{"formula": "A15 Nb3Ge", "sg": "Pm-3n", "case": "neutral C interstitial, 32-atom cell", "xc": "SCAN", "average DOS within approximately ±0.4 eV of the Fermi level [states/eV per atom]": 0.826}
{"formula": "nickel hexathiohypodiphosphate (NiPS3)", "sg": "#12", "xc": "rev-vdW-DF2+U", "highest spin moment of any atom [μ_B]": 1.570, "experiment": "ordered moment 1.05 μB (for Ni, by neutron diffraction)"}
{"formula": "Ge3SSeTe", "sg": "#156", "case": "2D sheet, 3L", "xc": "rev-vdW-DF2", "remark": "doubtful", "electron work function [eV]": 6.1}
{"formula": "chalcopyrite AISe", "case": "In-site Cd (Cd(In)), 1 of 8 replaced", "xc": "PBE", "unit-cell edge length a [Å]": 6.167, "c-axis lattice parameter [Å]": 12.03, "mean dopant–neighbour distance over the 4 closest atoms [Å]": 2.665, "ΔV/V (per-atom volumes) [%]": -0.563}
{"formula": "goethite (HFeO2)", "sg": "Pnma", "xc": "PBE+U", "highest spin moment of any atom [μ_B]": 3.833, "experiment": "ordered moment 4 μB (α (goethite), for Fe)"}
{"formula": "(10-10) wurtzite zinc monoxide surface", "case": "t_film = 5.6 Å", "xc": "PBEsol", "electron affinity (EA) [eV]": 4.6, "experiment": "electron affinity 4.6 eV (single crystal, (10-10) face, sputtered and annealed, extrapolated to time zero after annealing, ARUPS)"}
{"formula": "ordered Al0.5Ga0.5Te", "case": "Ga-site Pb (Pb(Ga)) in a sheet, dopant: Pb, 20%", "xc": "r²SCAN+rVV10", "total spin moment ms of the cell [μ_B]": 1, "highest spin moment of any atom [μ_B]": 0.154}
{"formula": "(11-20) ZrWC2 surface", "sg": "#187", "case": "t_film = 6.1 Å", "xc": "WC", "electron work function [eV]": 3.1}
{"formula": "(100) Ga2S2Se surface", "sg": "#44", "case": "t_film = 7.5 Å", "xc": "PBE", "specific surface energy [J/m²]": 0.3}
{"formula": "InGaSe2", "sg": "R3m", "case": "sheet, 2 layers", "xc": "r²SCAN+D3(BJ)", "remark": "doubtful", "VBM depth below vacuum [eV]": 6.1}
{"formula": "YScInN3", "sg": "I4mm", "case": "(110) surface, 7.0 Å film", "xc": "HSE06", "VBM depth below vacuum [eV]": 4.2}
{"formula": "(100) BaFe2PAs surface", "sg": "#107", "case": "t_film = 5.7 Å", "xc": "PBEsol", "remark": "doubtful", "calculated E_gap [eV]": 0.0}
{"formula": "Pb3CdS4", "sg": "R-3m", "xc": "PET-OMat-S (machine-learned potential)", "formation energy per atom [eV atom⁻¹]": -0.5}
{"formula": "ordered In1.5Ga0.5S3", "sg": "#146", "case": "neutral In self-interstitial (In(i)), simulation box of 30 atoms", "xc": "HSE06", "remark": "doubtful", "total spin moment ms of the cell [μ_B]": 0.000, "highest spin moment of any atom [μ_B]": 0.000}
{"formula": "(100) TiGeSi surface", "sg": "#43", "case": "t_film = 3.7 Å", "xc": "PBEsol", "specific surface energy [J/m²]": 1.9}
{"formula": "(110) ordered Ge0.5Si0.5O2 surface", "sg": "#20", "case": "t_film = 15.2 Å", "xc": "PBEsol", "calculated E_gap [eV]": 3.9}
{"formula": "TeSeO6", "sg": "#5", "case": "2D sheet, 1 ML", "xc": "PBE+D3(BJ)", "electron affinity (EA) [eV]": 6.7}
{"formula": "(110) rock salt lanthanum monoarsenide surface", "sg": "#225", "case": "t_film = 10.9 Å", "xc": "PBE", "average DOS within approximately ±0.2 eV of the Fermi level [states/eV per atom]": 0.343}
{"formula": "TaNbCN", "sg": "#156", "case": "neutral Ta monovacancy (V(Ta)), simulation box of 36 atoms", "xc": "PBEsol", "average outward relaxation of the first-neighbor shell around the defect [Å]": 0.133, "largest displacement of a host atom [Å]": 0.250}
{"formula": "Zn2PBr", "sg": "R3m", "case": "sheet, 4 layers", "xc": "rVV10", "electron work function [eV]": 4.3}
{"formula": "WAlBi", "sg": "#107", "xc": "PBE", "average DOS within approximately ±0.4 eV of the Fermi level [states/eV per atom]": 0.340}
{"formula": "(010) ordered PtSi0.5Ge0.5 surface", "sg": "#26", "case": "t_film = 6.1 Å", "xc": "PBE", "electron work function [eV]": 4.7}
{"formula": "ordered Sn0.2Si0.8C", "sg": "#160", "case": "neutral Li at an interstitial site (Li(i)), 30-atom host supercell, chemical potentials taken from the elemental phases", "xc": "PBE", "remark": "doubtful", "energy of formation [eV]": 2.0}
{"formula": "MgZn2S3", "sg": "Cc", "case": "(010) surface, 11.5 Å film", "xc": "PBEsol", "remark": "doubtful: it includes the strain energy of another functional's geometry", "specific surface energy [J/m²]": 0.7}
{"formula": "Hf3VN4", "sg": "#65", "case": "N-site C (C(N)) (next to 5 Hf and 1 V), 1 of 16 replaced", "xc": "PBEsol", "average DOS within approximately ±0.4 eV of the Fermi level [states/eV per atom]": 0.366, "spin polarisation in the vicinity of the Fermi level [%]": 4.59, "total spin moment ms of the cell [μ_B]": 4.283, "highest spin moment of any atom [μ_B]": 1.065}
{"formula": "(11-20) GaAl2P2As surface", "sg": "#156", "case": "t_film = 7.8 Å", "xc": "PBEsol", "average nearest-neighbor distance [Å]": 2.354, "geometric slab thickness excluding atomic radii [Å]": 6.587, "min. internuclear distance [Å]": 2.328}
{"formula": "(001) B20 AlPt surface", "sg": "#198", "case": "t_film = 7.3 Å", "xc": "r2SCAN", "average DOS within approximately ±0.2 eV of the Fermi level [states/eV per atom]": 0.325}
{"formula": "(100) WCoSi surface", "sg": "#62", "case": "t_film = 12.0 Å", "xc": "PBEsol", "specific surface energy [J/m²]": 3.6}
{"formula": "Hf3Se5S", "case": "2D sheet", "xc": "PBEsol", "VBM depth below vacuum [eV]": 5.7}
{"formula": "indium tribromide (InBr3)", "sg": "#12", "case": "2D sheet, 1 ML", "xc": "LAK", "calculated E_gap [eV]": 3.9}
{"formula": "layered lithium niobite", "case": "neutral O self-interstitial (O(i)), simulation box of 32 atoms", "xc": "HSE03", "calculated largest gap near EF [eV]": 1.806, "calculated electronic gap between occupied and empty levels [eV]": 1.806}
{"formula": "zinc silicon nitride (ZnSiN2)", "sg": "#160", "xc": "PBE", "unit-cell edge length a [Å]": 3.089, "c-axis lattice parameter [Å]": 15.67}